First-principles data

With optB86b-vdW, we obtain for Cu5Ca (F-43m) (keeping the LaCu5 lattice) a calculated band gap of 0.0 eV.
With HSE, we obtain for Ta2Se (P4/nmm) a calculated band gap of 0.0 eV. In the lab, it shows a band gap of 0 eV (a metal, no gap).
With HSE, we obtain for ZnSr2Ba2 (P4/mmm) a calculated band gap of 0.0 eV.
Calculations on Sn3Pb7 (C2/m) (keeping the In7Sn3 lattice) with HSEsol yield a calculated band gap of 0.0 eV.